Be4Si2O7(OH)2 (Cmc21): theory against experiment

### Density
| source | value | notes |
|---|---|---|
| expt. | 2.6 g/cm³ | bertrandite |
| r²SCAN+rVV10 | 2.66 g/cm³ | calculated |
| r2SCAN meta-GGA | 2.62 g/cm³ | calculated |

### Bulk modulus
| source | value | notes |
|---|---|---|
| expt. | 70 GPa | bertrandite, single crystal, isothermal, static compression |
| expt. | 72 GPa | bertrandite, high-pressure X-ray diffraction |
| PET-OMAD, Reuss's bound at 300 K, on a structure that the potential relaxed and DFT didn't | 60.1 GPa | calculated |
| DFT (PBE) | 73.1 GPa | calculated |
| PBE+D3 | 70.3 GPa | calculated |
| r2SCAN meta-GGA | 75.4 GPa | calculated |
| r²SCAN+D4 | 75.3 GPa | calculated |
| DFT (PBEsol) | 66 GPa | calculated |
| r²SCAN+D4, Reuss's bound, as under hydrostatic pressure | 73 GPa | calculated |
| r²SCAN0 | 78.7 GPa | calculated |
| DFT-LDA | 71.1 GPa | calculated |
| HSE06 hybrid DFT | 78.7 GPa | calculated |
| PBE0 | 78.2 GPa | calculated |
| revPBE | 77.3 GPa | calculated |
| vdW-DF3-opt2 | 71.5 GPa | calculated |
| rev-vdW-DF2 | 70.7 GPa | calculated |

### Volume
| source | value | notes |
|---|---|---|
| expt. | 8.94 Å³/atom | diffraction |
| HSE06 hybrid DFT | 8.98 Å³/atom | calculated |
| DFT-LDA | 8.49 Å³/atom | calculated |
| r²SCAN0 | 8.78 Å³/atom | calculated |
| vdW-DF2 | 9.38 Å³/atom | calculated |
| r2SCAN meta-GGA | 8.89 Å³/atom | calculated |
| BEEF-vdW | 9.31 Å³/atom | calculated |
| HSEsol | 8.75 Å³/atom | calculated |
| PBE0 | 8.97 Å³/atom | calculated |
| DFT (PBE) | 9.23 Å³/atom | calculated |
| r²SCAN, at 300 K with vibrations | 9.04 Å³/atom | calculated |
| r²SCANh | 8.85 Å³/atom | calculated |
| DFT (PBEsol) | 8.89 Å³/atom | calculated |
| revPBE | 9.51 Å³/atom | calculated |
| revPBE+D3 | 8.73 Å³/atom | calculated |